Crystal & Space group & Case & experimental value & Functional & Remark & Computed VBM–CBM gap [eV] \\
\hline
SnHfO$_{4}$ & Pmn2$_{1}$, No. 31 & in the SnGeO$_{4}$ lattice & - & mBJ & doubtful: the cells may differ in a second way, such as a distortion that only some of them made, so their differences needn't come from the stated change & 5.36 \\
Ta$_{2}$O$_{5}$ & Pmmn, No. 59 & ε_[001] = -1.5%, uniaxial & unstrained Ta2O5 (phase not stated): band gap 4.0 eV & PBEsol & - & 2.14 \\
GePb$_{5}$ & I$\bar{4}$m2, No. 119 & 1 GPa & - & LDA & - & 0.00 \\
2H-CuInO$_{2}$ & P6$_{3}$/mmc, No. 194 & - & - & mBJ & - & 0.67 \\
wurtzite ZnO & P63mc & at 4 GPa & ZnO (P63mc) at ambient pressure: band gap 3.37 eV (powder, 10 K, photoluminescence) & HSE06@PBE & - & 2.63 \\
ZrRuN2 & R-3m & +1.5% uniaxial strain along [11-20] & - & optB88-vdW & - & 0.43 \\
Bi$_{2}$Sb$_{2}$Se$_{3}$STe$_{2}$ & Pm, No. 6 & - & - & r2SCAN+rVV10 & - & 0.72 \\
Ta$_{4}$VC$_{5}$ & R$\bar{3}$m, No. 166 & (0001) biaxial strain, ε = +2% & - & optB88-vdW & - & 0.00 \\
Ca3SnS & Pm-3m & on the lattice of Ca3GeS & - & AM05 & - & 0.00 \\
MoSiC$_{2}$ & P3m1, No. 156 & (0001) biaxial strain, ε = -0.75% & - & r2SCAN & - & 0.00 \\
NaLiNb2O6 & R3 & - & - & r2SCAN & - & 4.51 \\
TiGe & F$\bar{4}$3m, No. 216 & - & - & GW (G0W0 from PBE) & doubtful: the step to a band edge, which was taken from another method's bands, may not hold here & 0.52 \\
Suzuki-type Li$_{6}$MgCl$_{8}$ & Fm$\bar{3}$m, No. 225 & - & - & MS2 & - & 7.03 \\
AgRuOS & R3m & - & - & r2SCAN & - & 0.00 \\
CaVAsO$_{6}$ & Cm, No. 8 & (001) biaxial strain, ε = +0.5% & - & PBEsol & - & 2.25 \\
Au$_{9}$In$_{2}$Sn & P$\bar{3}$m1, No. 164 & - & - & RPBE & - & 0.00 \\